We ran r²SCAN on orthorhombic LiPbInO4 (Imma) and found that its electronic band gap at the r2SCAN level without SOC is 1.67 eV.

When SrTiO3 (R-3) is calculated with r²SCAN, the electronic band gap at the r2SCAN level without SOC is 4.13 eV. Experimentally, SrTiO3 (Pm-3m) has a band gap of 3.2 eV (298 K).

When monoclinic FeAsP (P21/c) is calculated with r²SCAN, the electronic band gap at the r2SCAN level without SOC is 0.57 eV.

We ran r²SCAN on rhombohedral Rb2Zn(SeO3)2 (R-3m) and found that its electronic band gap at the r2SCAN level without SOC is 4.81 eV.

When tetragonal Tl4RhSbCl12 (P4/mmm) is calculated with r²SCAN, the electronic band gap at the r2SCAN level without SOC is 0.53 eV.

When monoclinic BaYAlSe4 (P21/m) is calculated with r²SCAN, the electronic band gap at the r2SCAN level without SOC is 1.78 eV.

We ran r²SCAN on cubic rhodium(III) fluoride (Fd-3m) and found that its electronic band gap at the r2SCAN level without SOC is 1.38 eV.

We ran r²SCAN on LaAlO3 (C2/c) and found that its electronic band gap at the r2SCAN level without SOC is 5.22 eV. Experiment gives LaAlO3 (R-3c) a band gap of 5.6 eV (single crystal, optical measurement).

We ran r²SCAN on Pb2InBr5 (P21/c) and found that its electronic band gap at the r2SCAN level without SOC is 2.70 eV.

We ran r²SCAN on triclinic CaAsSe3 (P1) and found that its electronic band gap at the r2SCAN level without SOC is 1.28 eV.

When Ba2VN3 (Cmce) is calculated with r²SCAN, the electronic band gap at the r2SCAN level without SOC is 1.78 eV.

When orthorhombic Sr2OIF (Cmme) is calculated with r²SCAN, the electronic band gap at the r2SCAN level without SOC is 3.57 eV.

When trigonal Ba3Po2Se (P-3m1) is calculated with r²SCAN, the electronic band gap at the r2SCAN level without SOC is 1.75 eV.

When rhombohedral AlBr3·6H2O (R-3c) is calculated with r²SCAN, the electronic band gap at the r2SCAN level without SOC is 4.84 eV.

We ran r²SCAN on orthorhombic Ca3VN3 (Cmcm) and found that its electronic band gap at the r2SCAN level without SOC is 1.06 eV.

When Ac2O2(CO3) (Cmcm) is calculated with r²SCAN, the electronic band gap at the r2SCAN level without SOC is 4.30 eV.

When monoclinic ordered VRuSb0.5As0.5 (Pm) is calculated with r²SCAN, the electronic band gap at the r2SCAN level without SOC is 0.35 eV.

We ran r²SCAN on trigonal BaGeTeO6 (P-31c) and found that its electronic band gap at the r2SCAN level without SOC is 3.95 eV.

When cubic cadmium monoxide (Fm-3m) is calculated with r²SCAN, the electronic band gap at the r2SCAN level without SOC is 0.10 eV. As measured, it has an optical gap of 2.5 eV.

When monoclinic K2Ag2SnSe4 (P2/c) is calculated with r²SCAN, the electronic band gap at the r2SCAN level without SOC is 1.28 eV. Measurements on K2Ag2SnSe4 (monoclinic) find a band gap of 1.8 eV (single crystal).

When RbLiTeO3·2H2O (P1) is calculated with r²SCAN, the electronic band gap at the r2SCAN level without SOC is 4.36 eV.

When triclinic PdC10N2H8Cl4 (P-1) is calculated with r²SCAN, the electronic band gap at the r2SCAN level without SOC is 2.19 eV.

When monoclinic GaHfF5 (C2/c) is calculated with r²SCAN, the electronic band gap at the r2SCAN level without SOC is 4.51 eV.

We ran r²SCAN on Ba2ZnS2F2 (P-4m2) and found that its electronic band gap at the r2SCAN level without SOC is 2.67 eV.